C6H7N3 (P21/c): theory against experiment

Volume. Calculations give 9.63 Å³/atom with r2SCAN+rVV10. Measurements give 9.64 Å³/atom (173 K, diffraction) and 10.56 Å³/atom (293 K, diffraction).